DFT results

Within PET-OMat-S (machine-learned potential), In2S8Zn5 (No. 119) is found to have a volume of 22 Å³/atom.
Within r²SCAN, HfO2 (Pca21) (-1% biaxial strain in the (001) plane) is found to have an energy relative to the unstrained cell of 3.420 meV/atom and a mean in-plane stress, positive in tension of -5.015 GPa.
Within PET-OMat-S (machine-learned potential), Lu2NbSe8Ta (No. 5) is found to have a volume of 24 Å³/atom.
Within LAK, AuZn2Zr (No. 123) is found to have a volume of 18 Å³/atom.
Within r²SCAN, SiSn (No. 44) is found to have a volume of 29 Å³/atom.
Mo2S7SeW2 (No. 156) (ε_biax = +1.5% in the (0001) plane, all other strains zero) was studied in SCAN+rVV10, where its mean in-plane stress, positive in tension equals 4.231 GPa.
Na2SiSrTe4 (No. 121) was studied in MS2 (remark: doubtful: it includes the strain energy of another functional's geometry), where its energy of formation equals -0.8 eV/atom.
Within PET-OMat-S (machine-learned potential), Pb2ZnSSe2 (P-3m1) (remark: without LO-TO splitting) is found to have a top optical phonon of 259 cm-1.
Cd3Hg3Se2Te4 (No. 8) was studied in r2SCAN+rVV10, where its volume equals 33 Å³/atom.
TeSe3O12 (P2) was studied in RS-DDH+SOC, where its calculated band gap equals 3.4 eV.
Within HSE06, BeCd3Se2Te2 (No. 25) is found to have a calculated band gap of 1.5 eV.
Within r²SCAN, Ag3AuS2 (No. 155) is found to have a hole mass (harmonic mean over directions) of 0.888 m_e.
Within r²SCAN, GeSi8Sn (No. 8) is found to have a volume of 22 Å³/atom.
AlHKSb (No. 160) was studied in PET-MAD-S 1.6 (machine-learned potential), where its bulk modulus equals 28 GPa.
Within r2SCAN+SOC, BaIr2Ti2 (No. 139) is found to have a calculated band gap of 0.0 eV.
3R-gallium(II) selenide (uniaxial strain ∥ [11-20]: +1.6%) was studied in HSE06+D3, where its volume equals 25 Å³/atom. In the lab, unstrained GaSe (P63/mmc) shows a volume of 24.13 Å³/atom (diffraction).
Within r²SCAN, K3Ca2F7 (I4/mmm) (remark: doubtful) is found to have a hole mass (harmonic mean over directions) of 6.261 m_e.
Within PBEsol+D3(BJ), carbon dioxide (No. 166) is found to have a lowest optical phonon at the zone centre (negative if imaginary) of 157.5 cm⁻¹.
CdCsCuTe2 (No. 67) was studied in r²SCAN, where its lowest optical phonon at the zone centre (negative if imaginary) equals -41.14 cm⁻¹, its mean electronic relative permittivity equals 5.547 and its long-wavelength refractive index (mean over directions) equals 2.355.
CdLi2SnTe4 (No. 82) was studied in SOGGA11, where its mean electron mass equals 0.63 m_e.
Within r2SCAN+D3(BJ), α-arsenic tritelluride is found to have a lowest optical phonon at the zone centre (negative if imaginary) of 38.92 cm⁻¹.
Within PBEsol, CsInSe2 (I-4m2) (on the lattice of CsInTe2) (remark: without LO-TO splitting) is found to have a top optical phonon of 185 cm-1.
Within rVV10, GaSBr (Pmn21) (remark: without LO-TO splitting) is found to have a top optical phonon of 328 cm-1.
Al3PdRh2 (No. 123) was studied in PET-OMAD-S (machine-learned potential) (remark: without LO-TO splitting), where its top optical phonon equals 354 cm-1.